First-principles data

HSE06 gives LaPdCuCd [R3m] a lowest ω_opt(Γ) (< 0 if imaginary) of 67.20 1/cm. r²SCAN+D3(BJ) gives monoclinic benzene (C₆H₆) ((001) biaxial strain, ε∥ = +3%, ε⊥ = 0) a CBM effective mass of 1.51 m₀. r2SCAN predicts that ordered Mg₀.₂Hg₀.₂Zn₀.₆S [Imm2] (at the lattice parameters of MgHgZn₃Se₅) has a hole eff. mass (directional harmonic avg.) of 0.516 m₀. rMS-RPBEl gives TaNi₄Al₅ [P4/mmm] ((001) in-plane biaxial strain of +1.5%) a density of states N(E) averaged over approximately EF ± 0.2 eV of 0.416 states/eV per atom and an average in-plane stress (σxx + σyy)/2 (tensile > 0) of 3.238 GPa. PET-MAD-S 1.6+D3(BJ) (machine-learned potential) predicts that CCl3F3Si [C2/m] (at 1.5 GPa) (remark: without LO-TO splitting) has a highest optical phonon frequency at Γ of 1145 1/cm. r2SCAN predicts that BaPdSiGe2 [I4mm] (+1.5% biaxial strain in the (001) plane) has a lattice constant a of 4.613 Å, a c-axis lattice parameter of 10.08 Å, a density of 6.459 g/cm3, a ⟨dNN⟩ of 2.711 Å, a min. Ge–1NN distance of 2.573 Å and a maximum first-shell Ge–neighbour separation r_max of 2.694 Å. HSE06 predicts that tin(II) bromide [P4₂/mnm] (remark: doubtful: it includes the strain energy of another functional's geometry) has a total energy with respect to the Pnma structure of 12.19 meV per atom. HSE06 gives monoclinic magnesium tungstate (uniaxially strained by -0.5% along [010]) a computed band gap Eg of 4.89 eV. As measured, MgWO4 (P2/c) has an optical gap of 4.17 eV (at an unstated temperature, by ultraviolet–visible spectroscopy, on a sample made by solid-state reaction). MACE-MPA-0 (machine-learned potential) gives InGa₂B₂Sb₅ [R3m] an arithmetic mean of the Voigt and Reuss shear moduli of 22.41 GPa, a Young's modulus (Voigt–Reuss–Hill average) of 59.08 GPa, an elastic constant C11 of 76.80 GPa, an elastic constant C12 of 32.40 GPa, an elastic constant C13 of 41.15 GPa and an elastic constant C33 of 116.8 GPa. SOGGA gives Y3FeGa5 [P-62m] an E_form of -0.61 eV/atom. HSE06@PBE gives LaYAl2O6 [Imm2] (+1.6% uniaxial strain along [100], other dimensions held) a computed band gap Eg of 5.92 eV. HSE06 gives Sr₃NiSb₂O₉ [P3̄m1] an average volume per atom of 12.7 Å^3/atom. LDA predicts that NiSbO₂ [C222₁] (spin polarisation off) has a computed band gap Eg of 0.00 eV. HSE06+D3 gives BiZnPTe [R3̄m] ((0001) in-plane biaxial strain of +1%) a lattice constant a of 4.172 Å, a c-axis lattice parameter of 41.56 Å, a density of 6.887 g/cm3, a ⟨dNN⟩ of 2.745 Å, a min. Bi–1NN distance of 2.993 Å and a maximum first-shell Bi–neighbour separation r_max of 3.078 Å. PBEsol predicts that trirutile zinc tantalate has a n at 193 nm of 1.611, a direction-averaged n(0) of 2.386 and a ne − no of 0.078. LDA gives ZrCo₅ [F4̄3m] a density of states N(E) averaged over approximately EF ± 0.2 eV of 1.416 states/eV per atom, a DOS spin polarization near EF of -65.05 %, an arithmetic mean of the Voigt and Reuss shear moduli of 87.19 GPa, a Young's modulus (Voigt–Reuss–Hill average) of 231.8 GPa, an elastic constant C11 of 327.1 GPa and an elastic constant C12 of 176.0 GPa.